| Formula | Symmetry | Case | Theory | Remark | Result | measured |
|---|---|---|---|---|---|---|
| Hg3SSe2 | #119 | - | Stillinger-Weber (force field) | without LO-TO splitting | ω_max(Γ) 337 cm^-1 | - |
| CsInS2 | #140 | - | DFT (PBEsol) | - | formation energy -0.95 eV atom⁻¹ | - |
| TiTaGe2 | #65 | - | PET-OMat-S (machine-learned potential) | - | lowest optical phonon frequency at Γ (imaginary shown as negative) -37.66 cm^-1 | - |
| Mn4CoB2Si | #140 | - | DFT (PBE) | - | magnetization M 1.21 μB/atom | - |
| Nb2S5 | #139 | - | SCAN | - | calculated Eg 0.00 eV | - |
| GaAl3N4 | Pm | - | HSE06+D3(BJ)-ATM | - | calculated Eg 4.93 eV | Al0.75Ga0.25N (alloy, wurtzite, P63mc): band gap 5.25 eV (film, 300 K, deep-UV photoluminescence) |
| ordered Ge0.75Si0.25O2 | #5 | - | DFT (PBE) | - | unit-cell parameter a 7.205 Å; length of lattice vector b 7.196 Å; c lattice constant 7.203 Å; crystallographic density Dx 3.325 g cm⁻³; mean nearest-neighbour (NN) spacing 1.709 Å; ∠(a, c) of the conventional cell 90.10 degrees | - |
| γ-Si3N4 | Fd-3m | at 1.5 GPa | DFT (PBE) | - | enthalpy difference with respect to the P31c structure 123.2 meV per atom | - |